Formula & Symmetry & Case & Method & Remark & Result & observed \\
\hline
trigonal indium gallium aluminum phosphide (InGaAlP$_3$) & P3m1, no. 156 & - & HSE03 & - & calculated VBM–CBM gap 1.79 eV & - \\
Heusler GaPd$_2$Hf & - & - & LDA & - & lowest optical phonon frequency at Γ (imaginary shown as negative) 89.58 cm⁻¹ & - \\
Ag & - & - & AM05 & doubtful & density of electronic states g(E) within roughly 0.2 eV on either side of the Fermi level 0.263 states/eV per atom & - \\
hexagonal ordered Zr$_{0.5}$Ti$_{0.5}$N & P-6m2, no. 187 & cell parameters taken from ZrMoN$_2$ & PBEsol & - & basal-plane ρλ 16.06 10⁻¹⁶ Ω m²; out-of-plane (c-axis) ρλ product 7.310 10⁻¹⁶ Ω m² & - \\
Heusler PbPd$_2$Y & Fm-3m, no. 225 & - & PBEsol & - & K$_0$ 111 GPa & - \\
tetragonal ordered Sc$_{0.5}$In$_{0.5}$N & P-4m2, no. 115 & under biaxial strain of -1% in the (001) plane & rSCAN & - & volume per atom 14.9 Å³/atom & - \\
hcp Li & - & - & r2SCAN & - & volume per atom 21.0 Å³/atom & volume = 21.34 Å³/atom (78 K, diffraction) \\
cubic intermetallic LiMgPdSn & F-43m, no. 216 & - & PBEsol & without LO-TO splitting & highest-frequency Γ mode without LO–TO splitting 351 cm⁻¹ & - \\
tetragonal Li$_2$CN$_2$ & I4/mmm, no. 139 & - & r2SCAN & - & electron effective mass m* 0.73 m₀ & - \\
cubic vanadium molybdenum silicide (VMoSi) & F-43m, no. 216 & cell parameters taken from VCoSi & PBE+rVV10L & - & magnetic moment per atom 0.34 μB per atom & - \\
3R-CaSi$_2$ & R-3m, no. 166 & uniaxially strained by -1.2% along [1-100] & LDA & - & density of electronic states g(E) within roughly 0.2 eV on either side of the Fermi level 0.244 states/eV per atom; Fermi-surface average of v$_F$ 4.113 10⁵ m/s & - \\
trigonal palladium telluride (PdTe$_2$) & P-3m1, no. 164 & under biaxial strain of +2.4% in the (0001) plane & PET-MAD-S 1.6 (machine-learned potential) & - & strain energy E$_s$ 9.249 meV/atom; half-trace of the in-plane stress tensor (compression negative) 2.380 GPa & - \\
tetragonal gallium aluminum phosphide (GaAl$_2$P$_3$) & I-4m2, no. 119 & - & PET-MAD-S 1.6 (machine-learned potential) & - & mean κ$_{lat}$ (T = 300 K) 46.69 W/(m K); lattice thermal conductivity κ$_⊥$ (normal to c) at 300 K 53.32 W/(m K); orientation-averaged phonon thermal conductivity at 300 K for isotopically pure material 47.73 W/(m K) & - \\
rhombohedral ordered Hg$_{0.5}$Cd$_{0.5}$S & R3m, no. 160 & - & PET-OMAD-S (machine-learned potential) & - & elastic stiffness constant C$_{44}$ 13.65 GPa; polycrystalline Poisson's ratio ν (Hill average) 0.380; speed of sound (longitudinal, polycrystalline) 3.579 km/s; polycrystalline transverse sound velocity 1.572 km/s; θ$_D$ from elastic constants 180.7 K & - \\
D022 Al$_3$Ti & - & under biaxial strain of +1.5% in the (001) plane & EAM (force field) & doubtful: it relaxed to a cell whose proportions differ from the given one's by over 8%; without LO-TO splitting & highest-frequency Γ mode without LO–TO splitting 383 cm⁻¹ & - \\
MgCu2 & P6/mmm & on the lattice of LaCu2 & r2SCAN & - & density of electronic states g(E) within roughly 0.2 eV on either side of the Fermi level 0.353 states/eV per atom; Fermi-surface average of v$_F$ 9.715 10⁵ m/s; G$_H$ 6.79 GPa; isotropic Young's modulus in the Voigt–Reuss–Hill (VRH) scheme 16.86 GPa; elastic stiffness constant C$_{11}$ 42.76 GPa; elastic stiffness constant C$_{12}$ 26.32 GPa & unstrained MgCu2 (Fd-3m): shear modulus = 36 GPa (Voigt average from measured stiffnesses) \\
trigonal ordered In$_{0.5}$Al$_{0.5}$P & P3m1, no. 156 & under biaxial strain of -4.5% in the (0001) plane & PBE & - & reciprocal of the direction-averaged inverse hole effective mass 0.294 m₀; strain energy E$_s$ 49.46 meV/atom; half-trace of the in-plane stress tensor (compression negative) -7.909 GPa & - \\
rock-salt LiBr & Fm-3m, no. 225 & - & PBE & - & volume per atom 20.9 Å³/atom & volume = 20.81 Å³/atom (diffraction) \\
rhombohedral indium scandium aluminum nitride (InScAl$_2$N$_4$) & R-3m, no. 166 & - & PET-MAD-S 1.6 (machine-learned potential) & without LO-TO splitting & highest-frequency Γ mode without LO–TO splitting 750 cm⁻¹ & - \\
zinc-blende BeS & - & - & PBEsol & - & K$_0$ 97 GPa & bulk modulus = 105 GPa \\
wurtzite MgO & - & - & LDA & - & calculated direct gap E$_g$,dir 3.507 eV & MgO (rocksalt, Fm-3m): band gap = 7.77 eV (300 K) \\
B2NP & P-4m2 & -1.5% biaxial strain in the (001) plane, other dimensions held & GFN1-xTB (tight binding) & - & calculated direct gap E$_g$,dir 3.210 eV & - \\
tetragonal titanium zirconium nitride (TiZr$_2$N$_3$) & I4/mmm, no. 139 & cell parameters taken from HfZr$_2$N$_3$ & PBEsol & - & ρ(300 K) 52.3 μΩ cm & - \\
trigonal beryllium zinc sulfide (BeZnS$_2$) & P3m1, no. 156 & uniaxially strained by +3% along [0001] & HSE06@PBE & - & calculated VBM–CBM gap 4.05 eV & - \\
CaF2 & Fm-3m & -1% biaxial strain in the (001) plane & HSE06 & - & calculated VBM–CBM gap 9.54 eV & unstrained CaF2 (Fm-3m): optical gap = 11.11 eV (single crystal, synchrotron normal-incidence reflectance) \\
trigonal AlBPSb & P3m1, no. 156 & - & GW (G0W0 from PBE) & - & calculated VBM–CBM gap 1.20 eV & - \\
tetragonal ordered Mg$_{0.5}$Zn$_{0.5}$Te & P-4m2, no. 115 & under biaxial strain of -0.5% in the (001) plane & HSE06 & - & calculated direct gap E$_g$,dir 2.501 eV & - \\
cubic Ta & Im-3m, no. 229 & - & r2SCAN & - & volume per atom 18.0 Å³/atom & volume = 18.01 Å³/atom (diffraction) \\
hexagonal intermetallic LiPd & P-6m2, no. 187 & - & PBEsol & - & density of electronic states g(E) within roughly 0.2 eV on either side of the Fermi level 0.329 states/eV per atom; Fermi-surface average of v$_F$ 7.525 10⁵ m/s; orientationally averaged unscreened plasma frequency 6.323 eV; Drude ħω_p (ab-plane component) 7.349 eV; ħω_p,c 3.457 eV; bulk resistivity × MFP, directional mean 10.29 10⁻¹⁶ Ω m² & - \\
pyrite FeS$_2$ & Pa-3, no. 205 & - & SCAN & - & calculated direct gap E$_g$,dir 0.890 eV & - \\
B2 MgLi & - & - & LDA & - & volume per atom 19.0 Å³/atom & - \\
In2GaP2As & I-4m2 & - & PET-OMAD-S (machine-learned potential) & - & elastic stiffness constant C$_{44}$ 40.09 GPa; polycrystalline Poisson's ratio ν (Hill average) 0.293; empirical-model Hv 4.685 GPa; speed of sound (longitudinal, polycrystalline) 4.629 km/s; polycrystalline transverse sound velocity 2.506 km/s; θ$_D$ from elastic constants 286.9 K & - \\